Computed values

formula	space group	case	expt.	method	remark	mean atomic volume [Å³/atom]
trigonal CN₄Ru₂W₃	#156	-	-	DFT (PBEsol)	-	10
AgZn2AlS4	I-42m	-	-	hybrid DFT (HSE06)	-	21
W2V3	Fmmm	-	-	MACE-MPA-0 (machine-learned potential)	-	15
tetragonal Ta₂MnFeRu₄ intermetallic	#139	-	-	r²SCAN+rVV10	-	14
cubic Co₃Si (cobalt silicide)	#225	-	-	hybrid DFT (HSE06)	-	11
HfSiO4	I41/amd	+1% biaxial strain in the (110) plane	unstrained HfSiO4 (I41/amd): volume = 10.73 Å³/atom (diffraction)	SevenNet-l3i5 (machine-learned potential)	-	11
tetragonal Hf₃Ru₂Pd intermetallic	#123	-	-	MACE-MPA-0 (machine-learned potential)	-	18
B2 CoHf	Pm-3m	-	volume = 15.84 Å³/atom (diffraction)	DFT (PBEsol)	not the ground state	15
trigonal As₂B₃Ga₅N₆	#156	-	-	HSEsol	-	11
CaAu2GaGe	I4mm	-	-	DFT (PBEsol)	-	20
monoclinic AlAtSe	#12	-	-	r²SCAN+D3(BJ)	-	34
rhombohedral PdCu intermetallic	#166	-	PdCu (Pm-3m): volume = 13.34 Å³/atom (diffraction)	SevenNet-0 (machine-learned potential)	-	14
orthorhombic Cd₂HgS₂Se	#44	-	-	SevenNet-0+D3(BJ) (machine-learned potential)	-	27
hexagonal LaIrSb (lanthanum iridium antimonide)	#194	-	-	optB88-vdW	-	25
Ag2HgSnS2TeSe	Cm	-	-	optPBE-vdW	-	29
isoferroplatinum (FePt₃)	-	biaxially strained by +1.6% in the (001) plane	unstrained FePt3 (Pm-3m): volume = 14.42 Å³/atom (diffraction)	MEAM (force field)	not the ground state	14
orthorhombic HfTaNbC₂ (hafnium tantalum niobium carbide)	#44	biaxially strained by +1% in the (001) plane	-	hybrid DFT (HSE06)	-	14
rhombohedral SrAgIn₂ intermetallic	#160	-	-	WC	-	28
NiAuSn	I4/mmm	-1.5% uniaxial strain along [100]	-	DFT-LDA	-	17
hexagonal K₂CdHgSb₂ (potassium cadmium mercury antimonide)	#187	-	-	mBEEF	-	35
Sc6GaN7	R-3	-	-	DFT (r2SCAN)	-	11
Pd5PtCu2	I4/mmm	-	-	DFT (PBEsol)	-	14
cubic FrCsPb₂F₆ (francium cesium lead fluoride)	#225	biaxially strained by -1.6% in the (111) plane	-	B3LYP	-	24
LiAlTe2	P-3m1	-	-	r²SCAN+D3(BJ)	-	24
orthorhombic NbPd intermetallic	#51	-	-	hybrid DFT (HSE06)	-	16
orthorhombic In₂AlAs₃ (indium aluminum arsenide)	#20	-	-	PET-OMat-S (machine-learned potential)	-	27
trigonal NaSrGaF₆ (sodium strontium gallium fluoride)	#149	-	-	DFT (PBEsol)	-	15
orthorhombic La₂PtCu intermetallic	#38	-	-	DFT-LDA	-	24
tetragonal MgTaN₂ (magnesium tantalum nitride)	#141	-	-	hybrid DFT (HSE06)	-	10
cubic molybdenum	#229	biaxially strained by +0.8% in the (111) plane	unstrained Mo (Im-3m): volume = 15.59 Å³/atom (diffraction)	OFR2	-	16
tetragonal Ir₈PdPt intermetallic	#83	-	-	hybrid DFT (HSE06)	-	14
tetragonal TiPd₆In intermetallic	#123	-	-	DFT (PBEsol)	-	15